DFT results

formula	symmetry	method	bulk modulus B_0 [GPa]	lab value
Mg18Zn8WO27	R-3m, No. 166	r2SCAN	171	-
L12 Pd3Au	-	r2SCAN	174	-
CaMnC	P42/nnm, No. 134	r2SCAN+rVV10	73	-
La6Au2N	P21/c, No. 14	r2SCAN	44	-
NbMnPd6	P4/mmm, No. 123	r2SCAN	183	-
HfGe	Pnma	PBEsol	140	-
Tm4Co2Cd3	P2/m	r2SCAN	66	-
TaNb2C3	C2/m, No. 12	r2SCAN	321	-
ErRhIn	P-62m, No. 189	LDA	124	-
CaCu3Ti4O12	Im-3	r2SCAN	228	bulk modulus 212 GPa (powder, energy-dispersive X-ray diffraction to 46 GPa at room temperature)
ReAl6	Cmcm, No. 63	r2SCAN	122	-
Na2Zn2O3	P43212	r2SCAN	87	-
TaPt	P4/mmm, No. 123	r2SCAN	267	-
Sr3W2O9	C2/c, No. 15	r2SCAN	107	-
perovskite MnVO3	Pnma, No. 62	r2SCAN+U	198	-
CsGaS3	P21/c	r2SCAN	13	-